Computed values

Zn3S2Te (I-4m2) (-1.5% uniaxial strain along [001]) was studied in GGA-PBEsol (remark: without LO-TO splitting), where its highest zone-center phonon equals 302 cm-1.

Within HSE06, tetragonal Ba2 Cu1 F2 O2 (No. 139) (sheared by +5.4% between the [110] and [001] axes) (remark: without LO-TO splitting) is found to have a highest zone-center phonon of 519 cm-1.

Within r²SCAN, MgCdSeTe (Cc) is found to have a static dielectric constant of 8.6.

Measurements on MnV2O6 (C2/m) find a = 9.301, b = 3.532, c = 6.752 Å (powder XRD, on the paper's own axes). Within r²SCAN, brannerite-type manganese metavanadate is found to have a lattice constant a of 9.310 Å, a lattice constant b of 3.491 Å, a lattice constant c of 6.691 Å, a density of 4.182 g/cm³, a mean distance to the nearest neighbour of 1.754 Å and a β of the conventional cell of 112.6 °.

monoclinic Ag1 Br8 Cu1 Ga2 (No. 5) (under 3 GPa pressure) was studied in GGA-PBEsol, where its static dielectric constant equals 6.2.

In the lab, Zn2SiO4 (phenakite type, R-3) shows a formation enthalpy of -1636.8 kJ/mol, or -2.4235 eV/atom. orthorhombic zinc silicate (Zn₂SiO₄) (No. 65) was studied in optB88-vdW, where its formation energy equals -2.03 eV/atom.

CdTiSeO6 (P312) was studied in PET-OMAD-S+D3(BJ) (machine-learned potential), where its elastic constant C44 equals 37.20 GPa, its Poisson's ratio (Hill average) equals 0.329, its longitudinal speed of sound in a polycrystal equals 6.090 km/s, its transverse speed of sound in a polycrystal equals 3.078 km/s and its elastic Debye temperature equals 458.0 K.

trigonal As6 Ga5 In1 (No. 157) (under uniaxial strain of -1.5% in the [11-20] direction) was studied in GGA-PBEsol, where its volume equals 23.3 Å³/atom.

orthorhombic Ge1 Pt3 Si2 Ti1 Zr2 (No. 44) (sheared by +0.75% between the [010] and [001] axes) was studied in r²SCAN (remark: without LO-TO splitting), where its highest zone-center phonon equals 338 cm-1.

Within LDA, monoclinic Au2 Br3 I1 K6 (No. 5) (remark: doubtful: it includes the strain energy of another functional's geometry) is found to have a formation energy of -1.31 eV/atom.

Pb2Ge2STe3 (R3m) was studied in HSE06, where its calculated smallest direct gap equals 1.208 eV.

Within PET-OMAD-S (machine-learned potential), BaSr2Cu (P4mm) is found to have a bulk modulus of 16 GPa.

rhombohedral C2 In1 K1 O6 (No. 148) ((0001) biaxial strain, ε = +1.6%) was studied in r²SCAN+D3(BJ)-ATM, where its static dielectric constant equals 7.0.

Within PET-OMat-S (machine-learned potential), tetragonal Ca3 S4 Sr1 (No. 123) (under uniaxial strain of +1.5% in the [110] direction) is found to have an energy relative to the unstrained cell of 1.796 meV/atom and a uniaxial stress, positive in tension of 1.514 GPa.

Within N12-SX, trigonal Ca2 Sb2 Sr1 (No. 164) (fixed SrCa₂As₂ cell) is found to have a calculated smallest direct gap of 2.221 eV.

Within PBEsol+SOC, BaV2F6 (P-31m) (remark: not the ground state) is found to have a largest spin moment on one atom of 2.668 μB and a largest orbital moment on one atom, in size of 0.044 μB.